First-principles data

According to r²SCAN, hexagonal Zr2Tl (space group P63/mmc) has a volume of 22.6 Å³/atom.

At the r2SCAN+rVV10 level, ScNb4Se8 (space group P63/mmc) shows a volume of 21.6 Å³/atom.

In the lab, V2O5 (Pmmn) shows a volume of 12.80 Å³/atom (292 K, diffraction). According to r2SCAN+rVV10, β-V2O5 (space group P21/m) has a volume of 11.1 Å³/atom.

At the r²SCAN level, triclinic Mg6CdMnGa8Al8O32 (space group P1) shows a volume of 9.8 Å³/atom.